Calculated properties

We ran DFT-PBE on monoclinic AgAlSeTe (Cc, No. 9) and found that its lattice constant a is 8.794 Å, its lattice constant b is 8.800 Å, its lattice constant c is 7.207 Å, its density is 5.020 g/cm³, its mean distance to the nearest neighbour is 2.554 Å and its β of the conventional cell is 125.9 °.

We ran DFT-PBEsol on hexagonal PdIrGe (P6₃/mmc, No. 194) (external pressure of 16 GPa) and found that its lattice constant a is 4.154 Å, its lattice constant c is 5.414 Å, its density is 15.24 g/cm³, its mean distance to the nearest neighbour is 2.501 Å, its shortest distance from Pd to its first shell of neighbours is 2.399 Å and its longest distance from Pd to its first shell of neighbours is 2.399 Å.

We ran DFT-PBE on monoclinic W₂MoGeSi₅ (Cm, No. 8) and found that its lattice constant a is 8.581 Å, its lattice constant b is 3.245 Å, its lattice constant c is 9.746 Å, its density is 8.947 g/cm³, its mean distance to the nearest neighbour is 2.618 Å and its β of the conventional cell is 112.3 °.

We ran DFT-r2SCAN on hexagonal Ta₆AlSiC₄ (P-6m2, No. 187) and found that its lattice constant a is 3.109 Å, its lattice constant c is 18.64 Å, its density is 12.65 g/cm³ and its mean distance to the nearest neighbour is 2.288 Å.

We ran rev-vdW-DF2 on rhombohedral Al₄C₂Ge (R3m, No. 160) and found that its lattice constant a is 3.224 Å, its lattice constant c is 33.93 Å, its density is 3.337 g/cm³ and its mean distance to the nearest neighbour is 2.137 Å.

We ran DFT-r2SCAN on Ga4Al2P3As3 (P3m1) (+1% uniaxial strain along [11-20]) and found that its lattice constant a is 3.923 Å, its lattice constant c is 19.37 Å, its density is 4.156 g/cm³, its mean distance to the nearest neighbour is 2.399 Å, its shortest distance from As to its first shell of neighbours is 2.422 Å and its longest distance from As to its first shell of neighbours is 2.461 Å.

When orthorhombic BePbF₄ (Pnma, No. 62) (external pressure of 1 GPa) is calculated with rev-vdW-DF2, the lattice constant a is 8.734 Å, the lattice constant b is 5.389 Å, the lattice constant c is 7.083 Å, the density is 5.822 g/cm³, the mean distance to the nearest neighbour is 1.689 Å and the shortest distance from Pb to its first shell of neighbours is 2.348 Å. Experimentally, BePbF4 (Pnma) has a = 8.435, b = 5.341, c = 6.875 Å (diffraction, on the paper's own axes).

We ran DFT-PBEsol on tetragonal HfCoNiSi₂ (I-4m2, No. 119) ((110) biaxial strain, ε = +1.2%) and found that its lattice constant a is 3.701 Å, its lattice constant c is 9.769 Å, its density is 8.745 g/cm³, its mean distance to the nearest neighbour is 2.368 Å, its shortest distance from Si to its first shell of neighbours is 2.251 Å and its longest distance from Si to its first shell of neighbours is 2.322 Å.